{"compound": "Li2ClBr", "space_group": "P4/mmm", "method": "HSE06@PBE", "calculated lowest direct band-gap energy E_dir [eV]": 6.663}
{"compound": "CaZnF4", "space_group": "I41/a", "system": "(001) surface, 11.2 Å film", "method": "HSE06@PBE", "calculated lowest direct band-gap energy E_dir [eV]": 7.315}
{"compound": "(100) GeSi₂ surface", "space_group": "No. 12", "system": "hydrogen-terminated film, 11.8 Å thick", "method": "DFT-PBE", "calculated lowest direct band-gap energy E_dir [eV]": 0.999}
{"compound": "Bi₄O₄Cl₃Br", "space_group": "No. 38", "system": "nanosheet, 2-layer-thick film", "method": "r2SCAN+D4", "calculated lowest direct band-gap energy E_dir [eV]": 2.942}
{"compound": "anatase-type zirconium(IV) oxide", "method": "PW91", "calculated lowest direct band-gap energy E_dir [eV]": 4.121, "experimental value": "ZrO2 (monoclinic, P21/c): smallest direct gap = 5.3 eV (electron energy loss spectroscopy)"}
{"compound": "(112̄0) LiCuS surface", "space_group": "No. 194", "system": "slab thickness = 3.9 Å", "method": "DFT-r2SCAN", "calculated lowest direct band-gap energy E_dir [eV]": 2.724}
{"compound": "HfZrSe4", "space_group": "C2/m", "system": "sheet, 1 layer", "method": "PBE0@PBE", "calculated lowest direct band-gap energy E_dir [eV]": 1.908}
{"compound": "(010) B₂NAs surface", "space_group": "No. 12", "system": "slab thickness = 6.6 Å", "method": "DFT (LDA)", "calculated lowest direct band-gap energy E_dir [eV]": 0.450}
{"compound": "(112̄0) CdZnSSe surface", "space_group": "No. 156", "system": "slab thickness = 8.2 Å", "method": "PBEsol+D3(BJ)", "calculated lowest direct band-gap energy E_dir [eV]": 1.834, "experimental value": "Cd0.5Zn0.5S0.5Se0.5 (wurtzite, P63mc): band gap = 2.43 eV (film, 300 K, optical transmission)"}
{"compound": "gallium mononitride", "system": "(110)-oriented film, thickness ≈ 11 Å, In substituted for the outermost Ga", "method": "DFT-PBEsol", "calculated lowest direct band-gap energy E_dir [eV]": 0.217}
{"compound": "(010) ditantalum pentoxide surface", "space_group": "No. 65", "system": "slab thickness = 19.5 Å", "method": "WC", "calculated lowest direct band-gap energy E_dir [eV]": 2.011, "experimental value": "bulk Ta2O5 (Amm2): band gap = 4.0 eV (powder, diffuse reflectance)"}
{"compound": "(112̄0) hexagonal cadmium(II) telluride surface", "space_group": "No. 186", "system": "slab thickness = 9.2 Å", "method": "PBEsol+D3", "calculated lowest direct band-gap energy E_dir [eV]": 1.882, "experimental value": "CdTe (P63mc): band gap = 1.47 eV (film, UV-Vis absorption)"}
{"compound": "(112̄0) Li₂NbBiO₆ surface", "space_group": "No. 148", "system": "slab thickness = 5.2 Å", "method": "DFT-PBE", "calculated lowest direct band-gap energy E_dir [eV]": 1.282}
{"compound": "ceric oxide", "space_group": "No. 141", "method": "DFT (LDA)", "calculated lowest direct band-gap energy E_dir [eV]": 1.766, "experimental value": "CeO2 (cubic fluorite, Fm-3m): smallest direct gap = 3.27 eV (powder, UV-vis absorption)"}
{"compound": "(112̄0) Ga₂NP surface", "space_group": "No. 156", "system": "slab thickness = 7.0 Å", "method": "WC", "calculated lowest direct band-gap energy E_dir [eV]": 1.095}
{"compound": "orthorhombic tridymite (silicon(IV) oxide)", "space_group": "No. 20", "system": "(110) surface, slab thickness = 4.4 Å", "method": "HSE06@PBE", "calculated lowest direct band-gap energy E_dir [eV]": 7.278, "experimental value": "bulk SiO2 (P42/mnm): optical gap = 8.75 eV (single crystal, 290 K, optical absorption threshold)"}